DFT results

Task: estimate the HSE06, corrected for spin-orbit coupling result for orthorhombic barium iodide.
Answer: calculated Eg (direct) 4.07 eV

Q: What does HSEsol give for Ba2Cu3O4Cl2 (space group I4/mmm)?
A: The calculated Eg (direct) is 3.14 eV.

Q: What does an optimally tuned hybrid with spin-orbit coupling give for triclinic O11 Pb2 Se2 V2 (space group P-1) (on the r2SCAN structure)?
A: The calculated Eg (direct) is 4.18 eV.

Q: What does revPBE+D3 give for cotunnite-type barium bromide?
A: The calculated Eg (direct) is 4.42 eV.

Task: estimate the evGW0 result for KBiSe2 (space group R-3m) (on the r2SCAN+rVV10 structure).
Answer: calculated Eg (direct) 2.41 eV
Experimentally, KBiSe2 (alloy, Fm-3m) has a band gap of 0.84 eV (diffuse reflectance).

Task: estimate the an optimally tuned hybrid with spin-orbit coupling result for defect chalcopyrite HgGa2S4 (space group I-4) (on the r2SCAN structure).
Answer: calculated Eg (direct) 2.98 eV
In the lab, HgGa2S4 (I-4) shows a smallest direct gap of 2.84 eV (thiogallate, 300 K, optical).

Task: estimate the B3LYP result for antifluorite lithium telluride.
Answer: calculated Eg (direct) 4.46 eV

Task: estimate the LC-ωPBE result for trigonal Br9 Rb3 Sb2 (space group P-3m1) (on the r2SCAN+rVV10 structure).
Answer: calculated Eg (direct) 6.35 eV
In the lab, it shows an optical gap of 2.48 eV.

Q: What does hybrid DFT (HSE06) give for chalcopyrite AgInSe2 (space group I-42d)?
A: The calculated Eg (direct) is 0.97 eV.
Experiment gives AgInSe2 (I-42d) a band gap of 1.2 eV (chalcopyrite, 298 K).

Task: estimate the QSGW with the vertex result for orthorhombic strontium bismuth niobate (space group Cmc2_1) (on the r2SCAN structure).
Answer: calculated Eg (direct) 4.57 eV
Experiment gives it a band gap of 3.43 eV (orthorhombic).

Q: What does DFT (PBE) give for monoclinic strontium aluminate?
A: The calculated Eg (direct) is 4.25 eV.
Experimentally, it has a band gap of 6.5 eV.

Q: What does DD-r2SCANH with spin-orbit coupling give for orthorhombic Ba2 Hg1 S5 (space group Pnma) (on the r2SCAN+rVV10 structure)?
A: The calculated Eg (direct) is 3.21 eV.

Q: What does evGW0 give for rhombohedral arsenic triiodide (space group R-3) (on the r2SCAN+rVV10 structure)?
A: The calculated Eg (direct) is 3.33 eV.

Q: What does B3LYP give for spinel zinc ferrite (space group Fd-3m) (on the r2SCAN+U structure)?
A: The calculated Eg (direct) is 2.77 eV.
Measurements on it find a smallest direct gap of 2.33 eV (spinel, ceramic, optical, partially inverted spinel, diffuse reflectance).

Task: estimate the vdW-DF2 result for chalcopyrite LiGaTe2 (space group I-42d).
Answer: calculated Eg (direct) 1.10 eV
Experiment gives LiGaTe2 (I-42d) a band gap of 2.31 eV (chalcopyrite).

Task: estimate the hybrid DFT (HSE06) result for layered lithium cobalt oxide (space group R-3m) (on the r2SCAN+U structure).
Answer: calculated Eg (direct) 4.31 eV

Task: estimate the hybrid DFT (HSE06) result for cubic Cd1 S4 Sc2 (space group Fd-3m) (on the r2SCAN structure).
Answer: calculated Eg (direct) 1.97 eV
Experiment gives it an optical gap of 2.3 eV (spinel, optical absorption).

Q: What does evGW0 give for monoclinic B3 Ca5 F1 O9 (space group Cm) (on the r2SCAN structure)?
A: The calculated Eg (direct) is 7.70 eV.

Q: What does B3LYP give for orthorhombic K2 Pd1 Se10 (space group Pbam) (on the r2SCAN+rVV10 structure) (remark: it relaxed far from the starting structure)?
A: The calculated Eg (direct) is 1.99 eV.

Q: What does B3LYP give for zinc-blende GaN (space group F-43m)?
A: The calculated Eg (direct) is 3.22 eV.
Experimentally, GaN (F-43m) has a band gap of 3.27 eV (sphalerite).

Q: What does LAK give for cubic dysprosium oxide (space group Ia-3) (on the r2SCAN structure) (remark: 4f levels left out)?
A: The calculated Eg (direct) is 4.62 eV.
In the lab, it shows a band gap of 4.9 eV.

Task: estimate the DFT (r2SCAN) result for cubic Cd1 Cu3 O12 Ti4 (space group Im-3).
Answer: calculated Eg (direct) 1.32 eV

Q: What does B3LYP give for siderite (FeCO3) (space group R-3c)?
A: The calculated Eg (direct) is 3.79 eV.

Task: estimate the HISS result for Cs2AgBiBr6 (space group Fm-3m) (on the r2SCAN+rVV10 structure).
Answer: calculated Eg (direct) 3.57 eV
As measured, Cs2AgBiBr6 (Fm-3m) has a smallest direct gap of 2.5 eV (film, optical absorption).